First-principles data

At the LAK level, Au4In7Sb in Amm2 (at 4 GPa) shows a volume of 24 Å³ per atom. According to GGA-PBE, Ga4AlAs5 in Cm (-2% uniaxial strain along [010]) has a volume of 24 Å³ per atom. At the MACE-MPA-0 (machine-learned potential) level, tetragonal C5Hf4V in I4/mmm shows a volume of 12 Å³ per atom. At the MACE-MPA-0 (machine-learned potential) level, stannite Cu2HgSiTe4 in I-42m (uniaxial strain ∥ [110]: +0.75%) shows a volume of 29 Å³ per atom. At the GGA-PBE level, hexagonal B4Er3V11 in P6/mmm shows a volume of 14 Å³ per atom. At the PET-OMat-S (machine-learned potential) level, tetragonal Al4Ba in I4/mmm shows a volume of 24 Å³ per atom. According to GGA-PBE, orthorhombic IIn in Cmcm has a volume of 39 Å³ per atom. Experimentally, it has a volume of 37.20 Å³/atom (diffraction). According to PET-OMAD-S (machine-learned potential), defect chalcopyrite CdGa2Te4 in I-4 has a volume of 31 Å³ per atom. When it is measured, the volume is 31.32 Å³/atom (diffraction). According to GGA-PBEsol, orthorhombic BiSb3SeTe5 in Imm2 (+0.75% equibiaxial strain in (001)) has a volume of 30 Å³ per atom. According to LDA, In2Ni3S2 shandite has a volume of 15 Å³ per atom. According to r²SCAN, CsCl-type BrTl in Pm-3m has a volume of 32 Å³ per atom. When BrTl (Pm-3m) is measured, the volume is 31.52 Å³/atom (diffraction). According to SevenNet-0 (machine-learned potential), A-type La2O3 has a volume of 17 Å³ per atom. Experimentally, La2O3 (Ia-3) has a volume of 18.62 Å³/atom (diffraction). According to GGA-PBE, rhombohedral AlGaLu2O6 in R3 has a volume of 11 Å³ per atom. At the PET-MAD-S 1.6 (machine-learned potential) level, GeSi3O8 in Cmmm (-3% biaxial strain in the (010) plane) shows a volume of 8 Å³ per atom. According to GGA-PBE, Ni (nonmagnetic calculation) has a volume of 11 Å³ per atom. When Ni (Fm-3m) is measured, the volume is 10.94 Å³/atom (293 K, diffraction). According to AM05, monoclinic GePdPt3Si3 in Pm (+0.5% equibiaxial strain in (010)) has a volume of 15 Å³ per atom.